Calculated properties

| Formula | Space group | Case | observed | Functional | Remark | Computed bandgap [eV] |
|---|---|---|---|---|---|---|
| Mg₂Sn₂As₃P | #5 | - | - | DFT-HSE06 | - | 1.49 |
| GaAl3Te4 | R-3m | - | - | HSE06+D3 | - | 0.62 |
| Ba₃Si₂Te₂ | #13 | - | - | r2SCANh | - | 1.70 |
| FeSi6P4 | P1 | - | - | DFT-HSE06 | - | 1.35 |
| MgCd₄O₅ (magnesium cadmium oxide) | #87 | - | - | DFT-r2SCAN | - | 0.54 |
| gadolinium borate | #167 | - | - | DFT-r2SCAN | - | 4.68 |
| CuGa₃TeS₄ | #1 | - | - | DFT-r2SCAN | - | 1.64 |
| CsTbMnS₃ (cesium terbium manganese sulfide) | #63 | - | - | r2SCAN+rVV10 | 4f levels left out | 2.05 |
| MoO2 | P63/mmc | - | - | HSE06+D3 | - | 1.19 |
| cadmium(II) chloride | #136 | - | CdCl2 (phase not stated): band gap = 6.7 eV (35 K, approximate, onset of interband transition above exciton peak, reflectance) | DFT-HSE06 | - | 3.95 |
| LiBiO3 | R-3 | - | LiBiO3 (Pccn): optical gap = 1.63 eV (diffuse reflectance) | DFT-HSE06 | - | 2.67 |
| LaBiO₂S | #107 | - | - | evGW0 | - | 3.16 |
| Bi12In19GaO48 | C2 | no spin | - | r2SCANh | - | 3.72 |
| Rb₂SnO₂ (rubidium tin oxide) | #19 | - | - | DFT-r2SCAN | - | 2.54 |
| Sc₂Hf₅O₁₃ (scandium hafnium oxide) | #2 | - | - | DFT-HSE06 | - | 5.94 |
| neodymium hafnate pyrochlore | - | - | band gap = 5.0 eV (single crystal, ultraviolet absorption) | DFT-HSE06 | 4f levels left out | 5.52 |